DFT results

At the DFT (r2SCAN) level, the Bi_{Cu} defect in Ba₂CuO₃ (space group Immm) (20% Bi-doped) shows a unit-cell edge length a of 3.830 Å, a b-axis lattice constant of 4.141 Å and a lattice parameter c of 13.31 Å.
As measured, Fe3Pt (Pm-3m) has a = 3.87 Å (diffraction). According to DFT (r2SCAN), L12-ordered Fe₃Pt has a unit-cell edge length a of 3.744 Å.
At the DFT (r2SCAN) level, the Fe_{Al} defect (site 2 of 2) in ordered Sc₄.₅Al₁.₅N (space group P3̄m1) (1 out of 6) shows a unit-cell edge length a of 6.247 Å, a lattice parameter c of 7.661 Å, an average distance from the impurity site to the 12 nearest atoms of 3.102 Å and a ΔV/V (per-atom volumes) of -0.190 %.
At the DFT (r2SCAN) level, the H_{O} defect (site 3 of 4) in NbVO₅ (space group Pnma) (1 out of 20) shows a unit-cell edge length a of 11.97 Å, a b-axis lattice constant of 5.558 Å, a lattice parameter c of 6.937 Å, a ⟨dNN⟩ at the dopant site of 1.676 Å and a ΔV/V (per-atom volumes) of -0.015 %.
According to DFT (PBEsol), AuAg5Te8 (space group I-4) has a unit-cell edge length a of 9.171 Å and a lattice parameter c of 9.321 Å.
According to DFT (r2SCAN), the Rb_{Cs} defect in Cs₂MoF₆ (space group P3̄m1) (1 out of 6) has a unit-cell edge length a of 6.261 Å, a lattice parameter c of 4.947 Å, an average distance from the impurity site to the 12 nearest atoms of 3.120 Å and a ΔV/V (per-atom volumes) of -1.756 %.
According to DFT (r2SCAN), the Ir_{Co} defect in Co₂AlSi₂ (space group P3̄m1) (1 out of 18) has a unit-cell edge length a of 3.909 Å, a lattice parameter c of 4.608 Å, an average distance from the impurity site to the 11 nearest atoms of 2.534 Å and a ΔV/V (per-atom volumes) of 1.354 %.
At the DFT (r2SCAN) level, Y₅Pt₂Ag (space group I4/mcm) shows a unit-cell edge length a of 7.806 Å and a lattice parameter c of 13.34 Å.
According to DFT (r2SCAN), the Ga_{Hg} defect (site 1 of 2) in AgHg₂BSe₄ (space group I4̄) (1 out of 8) has a unit-cell edge length a of 5.921 Å, a lattice parameter c of 10.93 Å, an average distance from the impurity site to the 4 nearest atoms of 2.465 Å and a ΔV/V (per-atom volumes) of -0.827 %.
According to DFT (PBEsol), the F_{O} defect (site 4 of 6) in Ca₂AgTeO₆ (space group P1) (1 out of 18) has a unit-cell edge length a of 5.565 Å, a b-axis lattice constant of 5.666 Å, a lattice parameter c of 5.777 Å and a ΔV/V (per-atom volumes) of 1.641 %.
At the DFT (r2SCAN) level, the Zn_{Ag} defect in RbLiAg₂Br₄ (space group I222) (1 out of 8) shows a unit-cell edge length a of 7.184 Å, a b-axis lattice constant of 7.685 Å, a lattice parameter c of 8.604 Å, an average distance from the impurity site to the 2 nearest atoms of 2.550 Å and a ΔV/V (per-atom volumes) of -0.242 %.
At the DFT (r2SCAN) level, the Ga_{B} defect (next to 2 P and 2 Sb) in B₄P₂AsSb (space group Pmm2) (1 out of 16) shows a unit-cell edge length a of 3.401 Å, a b-axis lattice constant of 6.847 Å, a lattice parameter c of 4.846 Å, an average distance from the impurity site to the 4 nearest atoms of 2.341 Å and a ΔV/V (per-atom volumes) of 3.633 %.